Ca₃PBr₃ (space group Pm3̄m), -0.5% [001] uniaxial strain by HSEsol => theoretical bandgap 2.47 eV
Bi₂Se₂Te (space group Cm) by HSE06+D3(BJ) => theoretical bandgap 0.51 eV [observed: Bi2Se2Te (alloy, R-3m): band gap 0.25 eV (ARPES at 10-80 K)]
Fr2Tl2I3Br (space group Pm), -1% uniaxial strain along [001] by mTASK => theoretical bandgap 5.41 eV
CaAgCsTe₂ (space group I4̄m2) by hybrid DFT (HSE06) => theoretical bandgap 2.57 eV
AgLa (space group Cmcm) by hybrid DFT (HSE06) => theoretical bandgap 0.00 eV [observed: AgLa (Pm-3m): band gap 0 eV (a metal, no gap)]
CaSrRbO₆I (space group R3), under 5 GPa pressure by DFT (PBEsol) => theoretical bandgap 2.93 eV
B₂PAs (space group P4̄m2), -2.4% [100] uniaxial strain by hybrid DFT (HSE06) => theoretical bandgap 1.52 eV
Si₃As₄ (space group Fd3̄m) by hybrid DFT (HSE06) => theoretical bandgap 0.00 eV
Zn₂HgTe₃ (space group P3m1) by hybrid DFT (HSE06) => theoretical bandgap 1.07 eV
Hg₅Cd₃S₆Se₂ (space group P3m1) by WC => theoretical bandgap 0.00 eV
InAlAg₂Sc₂ (space group Pm) by hybrid DFT (HSE06) => theoretical bandgap 0.00 eV
CoSn₂ (cobalt distannide) (space group Fm3̄m), +1% isotropic strain within the (001) plane by WC => theoretical bandgap 0.00 eV
Ga₇P₃Bi₂Sb₂ (space group R3m) by SCAN => theoretical bandgap 0.00 eV
Al₄NiRhRu₂ (space group Pmm2), -2% [100] uniaxial strain by DFT (PBEsol) => theoretical bandgap 0.00 eV
Zn3Ga2Se6 (space group R3), +2% uniaxial strain along [0001] by DD-r2SCANH => theoretical bandgap 2.59 eV
Zr₄O (space group Pm3̄m) by hybrid DFT (HSE06) => theoretical bandgap 0.00 eV